Calculated properties

PtAg3Cu4 [Pmm2]; PBEsol; cell volume per atom 13.9 Å³ per atom
C10H8N3O6V [C2]; r2SCAN+D3(BJ)-ATM; cell volume per atom 9.9 Å³ per atom; vs lab value: volume 10.31 Å³/atom (293 K, diffraction)
MnCo [Pnma]; HISS; cell volume per atom 9.7 Å³ per atom
Sc3Ga2N5 [I-4m2]; PET-MAD-S 1.6 (machine-learned potential); cell volume per atom 13.1 Å³ per atom
Ir3Sn4 [C2/m]; PET-OMAD-S (machine-learned potential); cell volume per atom 19.8 Å³ per atom
Rb2Ga2As2O [C2/m]; PBEsol+D3(BJ); cell volume per atom 22.8 Å³ per atom
RbClF6 [R-3m]; HSE06; cell volume per atom 16.9 Å³ per atom
copper(II) selenide (CuSe) [R3m]; SevenNet-0 (machine-learned potential); cell volume per atom 20.9 Å³ per atom; vs lab value: CuSe (P63/mmc): volume 19.31 Å³/atom (diffraction)
gallium(III) sulfide (Ga2S3) [R-3c]; r²SCAN; cell volume per atom 18.2 Å³ per atom; vs lab value: Ga2S3 (Cc): volume 21.34 Å³/atom (294 K, diffraction)
In2AlAsSb2 [F222], under uniaxial strain of +1% in the [001] direction; MACE-MPA-0 (machine-learned potential); cell volume per atom 25.3 Å³ per atom
Hf2Cr3Fe [R-3m]; MACE-MPA-0 (machine-learned potential); cell volume per atom 14.8 Å³ per atom
C4H4Cl2HgN2 [C2/c]; MACE-MPA-0+D3(BJ) (machine-learned potential); cell volume per atom 14.1 Å³ per atom
CdHg3Te4 [Pmn21], -0.75% biaxial strain in the (001) plane; Stillinger-Weber (force field); cell volume per atom 33.5 Å³ per atom
K4HgP2 [R-3m], +1% biaxial strain in the (11-20) plane; CHGNet 0.3.0 (machine-learned potential); cell volume per atom 36.2 Å³ per atom; vs lab value: unstrained K4HgP2 (R-3m): volume 35.78 Å³/atom (diffraction)
Mn2Fe3Co5 [P4/mmm]; PBEsol; cell volume per atom 10.2 Å³ per atom
LaFeO3 [Imma], -1.6% biaxial strain in the (001) plane; SevenNet-l3i5 (machine-learned potential); cell volume per atom 12.3 Å³ per atom; vs lab value: unstrained LaFeO3 (Pnma): volume 12.10 Å³/atom (50 K, diffraction)
Rb2UBr6 [Fm-3m]; HSE06; cell volume per atom 38.6 Å³ per atom
C4Br4S3 [P-1], (010) biaxial strain, ε = +0.75%; r2SCAN+D3(BJ); cell volume per atom 23.0 Å³ per atom
WSSe [P3m1]; PET-OMAD-S+D3(BJ) (machine-learned potential); cell volume per atom 17.6 Å³ per atom
UNi2Ge2 [I4/mmm]; HSE06; cell volume per atom 16.0 Å³ per atom; vs lab value: volume 15.96 Å³/atom (diffraction)
WPS5 [C2/c]; PBEsol; cell volume per atom 20.8 Å³ per atom
SrAu2SnSe4 [I222]; PBEsol; cell volume per atom 27.0 Å³ per atom
Sr3Ca3Si10 [C2]; PBEsol; cell volume per atom 22.0 Å³ per atom
V4MnMo3 [P4/mmm], P4/mmm site ordering, fraction of unlike pairs = 50%; r²SCAN; cell volume per atom 13.7 Å³ per atom
Cu2Al3 [P-3m1]; PBEsol; cell volume per atom 14.5 Å³ per atom
Sr2IrO4 [I4/mmm]; r2SCAN+D3(BJ); cell volume per atom 13.7 Å³ per atom; vs lab value: Sr2IrO4 (I41/acd): volume 13.89 Å³/atom (diffraction)
KLiTlBi [R3m]; PET-OMAD-S (machine-learned potential); cell volume per atom 32.3 Å³ per atom
K4CdAs2 [R-3m]; HISS; cell volume per atom 38.9 Å³ per atom; vs lab value: volume 38.42 Å³/atom (diffraction)
Hg2Zn3S2Se3 [Imm2]; WC; cell volume per atom 23.9 Å³ per atom
Sb2InSn [P4/mmm], (001) biaxial strain, ε = -3%; PBEsol; cell volume per atom 26.3 Å³ per atom
Nb5CuAl4 [P4/mmm]; r²SCAN; cell volume per atom 16.3 Å³ per atom
Y3Mn4Ge4 [Immm]; r²SCAN; cell volume per atom 19.2 Å³ per atom